When Cu2Ga2Te3Se (C2) is calculated with perturbation theory (r2SCAN), the high-frequency dielectric constant ε_∞ used in the AMSET calculation is 11.2.

When InGa2AlO6 (Pna21) is calculated with r2SCAN meta-GGA, the E_form is -2.30 eV per atom.

We ran HSE06 hybrid DFT on SnGeO4 (Cmmm, no. 65) and found that its computed E_gap is 2.93 eV.

We ran r2SCAN meta-GGA on Ag2Al2TeS3 (C2, no. 5) and found that its elastic shear modulus is 19 GPa and its E is 51 GPa.

We ran HSEsol on Ag2Al2Te3Se (C2, no. 5) and found that its E_form is -0.53 eV per atom.

When BiCrO4F (P21/c) is calculated with r2SCAN+U, the computed smallest direct gap is 2.32 eV.

When Cu2GaAlTe4 (I-4, no. 82) (temperature: 300, mass of: Cu, mass: 107.9) is calculated with Boltzmann equation in r2SCAN, with Cu's mass set to 107.9, the directionally averaged κ_L at room temperature from the r2SCAN phonon BTE with one element's mass altered is 6.31 W/m-K, the r2SCAN Boltzmann-transport lattice thermal conductivity κ_l along the best-conducting direction at room temperature after mass substitution on one element is 6.44 W/m-K, the lowest directional κ_L at room temperature (r2SCAN, phonon BTE, mass of one element altered) is 6.25 W/m-K, the lattice thermal conductivity anisotropy κ_max/κ_min at room temperature with one element's mass changed (BTE, r2SCAN) is 1.03, the direction-averaged κ_L at room temperature without isotope scattering (r2SCAN phonon BTE, modified atomic mass for one element) is 6.38 W/m-K and the mean relative phonon linewidth at room temperature (BTE, r2SCAN, one element's mass changed) is 1.20 %.

When HfSiO4 (I41/amd) is calculated with HSE06 hybrid DFT, the maximum directional lattice thermal conductivity κ_lat at room temperature with the HSE06 hybrid functional is 22.22 W/m-K.

When the (02-21) facet of BaGe7P12 (R-3, no. 148) is calculated with r2SCAN+rVV10, the γ_surf is 0.88 J/m^2.

When ScTi2W (Fm-3m) is calculated with r2SCAN meta-GGA, the largest local moment is 0.84 μ_B, the saturation magnetization is 0.00 T, the magnitude of the spin polarization at the Fermi level is 0.00 % and the energy advantage of parallel spin alignment over the best alternative arrangement is -20 meV per magnetic atom.

When HfZrP (Pnma, no. 62) is calculated with r2SCAN meta-GGA, the magnetization M is 0.00 Bohr magnetons per atom.

We ran r2SCAN meta-GGA on Pd6AuTe (Fm-3m, no. 225) and found that its bulk elastic modulus is 162 GPa.

When La3InTe6 (Cmc21) is calculated with perturbation theory (r2SCAN), the high-frequency dielectric constant ε_∞ used in the AMSET calculation is 8.5.

When SnV2O6 (C2/m, no. 12) is calculated with r2SCAN+U, the elastic shear modulus is 109 GPa and the E is 281 GPa.

When rock-salt LaTe is calculated with Ziman's formula (on r2SCAN's electron-phonon coupling, with PBEsol's spin-orbit correction), the relative increase in electron-phonon resistivity with temperature at room temperature in r²SCAN (spin-orbit correction included, if any) is 0.341 % per K.

When ZnSiAs2 (I-42d) is measured, the thermal conductivity is 14 W/(m K) (300 K). We ran Boltzmann equation in r2SCAN on chalcopyrite ZnSiAs2 and found that its coherence fraction κ_C/(κ_P + κ_C) at room temperature from r2SCAN BTE calculations is 0.71 %, its lattice thermal conductivity anisotropy ratio κ_max/κ_min at room temperature (BTE, r2SCAN) is 1.08, its minimum over directions of the r2SCAN lattice thermal conductivity (LTC) at room temperature is 20.8 W/m-K, its mean phonon Γ/ω at room temperature (r2SCAN BTE) is 0.46 % and its lattice thermal conductivity (κ_xx + κ_yy + κ_zz)/3 at room temperature (r2SCAN, BTE) is 21.98 W/m-K.